Simulation summary

tetragonal PbTiO3, +1.6% uniaxial strain along [001] by GW (G0W0@PBE) → calculated lowest direct bandgap 4.352 eV
GaAlAsBi [Pmm2], +1% uniaxial strain along [001] by PBE → lattice parameter along the a axis 4.281 Å, unit-cell edge length b 4.293 Å, lattice parameter c 6.169 Å, ρ 5.575 g cm⁻³, mean nearest-neighbor separation 2.596 Å, shortest As–neighbor distance in the first coordination shell 2.543 Å
ordered Ge0.5Si2.5N4 [Pm], -2% biaxial strain in the (001) plane by PET-OMat-S (machine-learned potential) → volume per atom 10.7 Å3/atom
Mg6O5S [P2/m], -0.75% uniaxial strain along [010] by HSE06@PBE → calculated band gap 3.13 eV
CdZnSeTe [R3m] by PBE → calculated lowest direct bandgap 0.635 eV
Li2MnF6 [P42/mnm], -1.6% biaxial strain in the (001) plane by PBEsol → largest local magnetic moment (spin contribution) 2.697 Bohr magnetons, strain energy 2.871 meV per atom, mean in-plane stress (negative in compression) -2.110 GPa
Ga2AlP2Sb [P3m1] by PBE → compression modulus 64 GPa
GdScO3 [P3m1] by PBE → harmonic mean of the directional hole effective masses 0.984 m₀, largest local magnetic moment (spin contribution) 6.761 Bohr magnetons
Ag2MnSi [Fm-3m] by r²SCAN (remark: doubtful: the cell is unstable against strain in DFT) → elastic modulus C11 89.84 GPa, elastic modulus C12 106.5 GPa, elastic modulus C44 47.54 GPa
NiRu [P4/mmm] by PBE → volume per atom 12.4 Å3/atom
CsBiF4 [R-3m], +2.25% shear strain between [0001] and [1-100] by HSE06@PBE → calculated lowest direct bandgap 6.058 eV
ordered HfS1.2Se0.8 [Cm], -2% biaxial strain in the (001) plane by SevenNet-0+D3(BJ) (machine-learned potential) → volume per atom 21.8 Å3/atom
SnZrBi2Br2, free-standing 2D crystal by vdW-DF-cx (remark: doubtful: it includes the strain energy of another functional's geometry) → enthalpy of formation -0.43 eV per atom
ZrMoCr4 [P-3m1] by PBE → largest local magnetic moment (spin contribution) 0.000 Bohr magnetons
cubic SrTiO3 [Pm-3m], +1.5% biaxial strain in the (001) plane by PBEsol → volume per atom 12.1 Å3/atom [experiment: unstrained SrTiO3 (Pm-3m): volume = 11.85 Å³/atom (diffraction)]
Zn5HgS6 [P3m1] by GLLB-SC → harmonic mean of the directional hole effective masses 0.644 m₀
Mn2IrCo [C2/m] by LDA (VWN) (remark: not the ground state; doubtful) → total magnetic moment per atom 0.00 μ_B/atom
ordered W0.5Mo0.5Se2 [P-6m2] by GFN1-xTB (tight binding) → volume per atom 19.3 Å3/atom
simple cubic Bi by PBE → volume per atom 35.1 Å3/atom [experiment: Bi (R-3m): volume = 35.38 Å³/atom (diffraction)]
CaHfO2F2 [R3m] by PBEsol (remark: doubtful) → harmonic mean of the directional hole effective masses 7.159 m₀
MgAgAs-type HoAuSn, +3% biaxial strain in the (001) plane by MACE-MPA-0 (machine-learned potential) → volume per atom 26.0 Å3/atom [experiment: unstrained HoAuSn (F-43m): volume = 24.22 Å³/atom (diffraction)]
Pb3ZrTi2O9 [Pmm2], +2% biaxial strain in the (001) plane by PBEsol → maximum first-shell Ti–neighbour separation r_max 2.044 Å, strain along the (001) plane normal -3.056 %
HfNb2CN2 [P3m1] by r²SCAN → volume per atom 11.2 Å3/atom
Na2ZnSiO4 [Pc], +1.2% biaxial strain in the (001) plane by PBE → CBM effective mass 0.42 m₀